compound; space group; case; functional; remark; result; lab value
sulphotsumoite (Bi3Te2S); -; at T = 300 K; r2SCAN+rVV10; -; "heat-carrier mean free path (median) 11 nm; median speed of heat-carrying phonons 1.1 km/s; thermal-conductivity-weighted median phonon lifetime 11 ps"; -
monoclinic V2NiSe4; C2/m; -; r2SCAN meta-GGA; -; average volume per atom 18.8 Å³ per atom; volume = 17.41 Å³/atom (diffraction)
trigonal PbAs2O6; P-31m; at T = 300 K; r2SCAN meta-GGA; -; "ω at 50% κph accumulation (100 nm grains) 170 cm⁻¹; ω at 90% κph accumulation (100 nm grains) 373 cm⁻¹"; -
hexagonal Ba12Cl5F19; P-62m; -; r2SCAN meta-GGA; -; highest polar longitudinal optical phonon frequency 350 cm⁻¹; -
monoclinic TiCaO3; P21/c; -; r2SCAN meta-GGA; -; "vib. free energy (50 K) 69 meV/atom; vib. free energy (100 K) 67 meV/atom; vib. free energy (200 K) 59 meV/atom; vib. free energy (298 K) 44 meV/atom; vib. free energy (600 K) -38 meV/atom; vib. free energy (1000 K) -203 meV/atom"; -
monoclinic Ag2TeSe; Cm; free carriers (electrons); r2SCAN with spin–orbit coupling; The undoped crystal's own electrons and holes change the coefficient by 10 μV/K or more up to 10²¹ per cm³ at 300 K, up to 10²¹ at 600 K and up to 10²¹ at 900 K, and the second set's often at heavier doping and lower temperature too. Those values hang on the overlap, and on giving electrons and holes the same relaxation time. r2SCAN can close a real gap. HSE06 gives these bands no gap; "thermopower at 300 K for a doping level of 1e+18 cm⁻³ -10 μV/K; thermopower at 300 K for a doping level of 1e+19 cm⁻³ -10 μV/K; thermopower at 300 K for a doping level of 1e+20 cm⁻³ -10 μV/K; thermopower at 300 K for a doping level of 1e+21 cm⁻³ -10 μV/K"; -
monoclinic SnCa5S6; C2/m; -; r2SCAN meta-GGA; -; "rms vibrational amplitude of calcium along a single axis at T = 0 K 0.051 Å; rms vibrational amplitude of tin along a single axis at T = 0 K 0.043 Å; rms vibrational amplitude of sulfur along a single axis at T = 0 K 0.054 Å"; -
monoclinic CdCu2GeTeS3; Cm; -; r2SCAN with spin–orbit coupling; The undoped crystal's own electrons and holes change the coefficient by 10 μV/K or more up to 10¹⁸ per cm³ at 600 K and up to 10¹⁹ at 900 K, and the second set's often at heavier doping and lower temperature too. Those values, of which some even have their sign reversed, hang on the gap, and on giving electrons and holes the same relaxation time. r2SCAN usually makes a gap too narrow. HSE06 gives these bands a gap of 1.17 eV; "undoped σ/τ along the least conducting axis at 300 K 8.7e-05 ×10¹⁸ per Ω m s; undoped σ/τ along the least conducting axis at 600 K 0.033 ×10¹⁸ per Ω m s; undoped σ/τ along the least conducting axis at 900 K 0.29 ×10¹⁸ per Ω m s"; -
MoBr3; P63/mcm; at 600 K; r2SCAN+U+rVV10; -; "frequency at which the normalised accumulated lattice thermal conductivity reaches 50% 48 cm⁻¹; frequency at which the normalised accumulated lattice thermal conductivity reaches 90% 212 cm⁻¹"; -
SrCa2MoO6; P21/c; -; r2SCAN meta-GGA; has imaginary modes; "most negative phonon frequency -67 cm⁻¹; highest lattice vibrational frequency 778 cm⁻¹"; -
fergusonite NbGdO4; -; -; r2SCAN meta-GGA; -; "vib. free energy (50 K) 66 meV/atom; vib. free energy (100 K) 64 meV/atom; vib. free energy (200 K) 55 meV/atom; vib. free energy (298 K) 37 meV/atom; vib. free energy (600 K) -52 meV/atom; vib. free energy (1000 K) -225 meV/atom"; -
tetragonal Bi2GdO4Cl; P4/mmm; -; r2SCAN meta-GGA; -; "rms vibrational amplitude of gadolinium along a single axis at T = 298 K 0.076 Å; rms vibrational amplitude of bismuth along a single axis at T = 298 K 0.076 Å; rms vibrational amplitude of oxygen along a single axis at T = 298 K 0.085 Å; rms vibrational amplitude of chlorine along a single axis at T = 298 K 0.135 Å"; -